Computed values

At the hybrid DFT (HSE06) level, BaCdOS (P63mc) shows a calculated lowest direct band-gap energy E_dir of 3.041 eV.

According to hybrid DFT (HSE06), CdTi2C (Cm) has a volume per atom of 14.9 Å³ per atom.

At the DFT (r2SCAN) level, orthorhombic TlRb2AsO4 (Imm2, no. 44) (remark: doubtful) shows a reciprocal of the direction-averaged inverse hole effective mass of 1.444 m0.

According to PET-OMat-S (machine-learned potential), monoclinic Sc2S3 (C2/m, no. 12) (-2.25% axial strain along [010] at fixed cross-section) has an E(ε) − E(0) of 4.355 meV/atom and a stress along the uniaxial loading direction (positive for tension) of -2.958 GPa.

According to rVV10, hexagonal YHBr2 (P6_3/mmc, no. 194) has a reciprocal of the direction-averaged inverse hole effective mass of 1.215 m0, an arithmetic mean of the Voigt and Reuss shear moduli of 18.07 GPa, an E_VRH of 45.48 GPa, an elastic stiffness constant C11 of 96.26 GPa and an elastic stiffness constant C12 of 25.66 GPa.

At the r²SCAN+rVV10 level, trigonal Sn2Sc6N (P-3m1, no. 164) shows a density of states within about 0.2 eV of the Fermi energy of 1.196 states/eV per atom.

According to PET-MAD-S 1.6 (machine-learned potential), trigonal Pb2SrS3 (P-3m1, no. 164) has a lowest optical-branch frequency at the BZ center (negative for an imaginary mode) of 40.68 cm-1, a mean phonon thermal conductivity κ_ph at a temperature of 300 K of 1.265 W/(m·K), a lattice thermal conductivity perpendicular to the c axis at 300 K of 1.308 W/(m·K), a κ_L along the c axis at 300 K of 1.179 W/(m·K) and a direction-averaged lattice contribution to the thermal conductivity at 300 K with every element isotopically pure of 1.266 W/(m·K).

As measured, unstrained RuLaBa2O6 (P-1) has an ordered moment of 1.96 μB (powder, for Ru, neutron diffraction). At the TASK level, rhombohedral RuLaBa2O6 (R-3, no. 148) (uniaxial strain ∥ [0001]: +1%) (remark: not the ground state) shows a largest local magnetic moment (spin contribution) of 2.177 μB.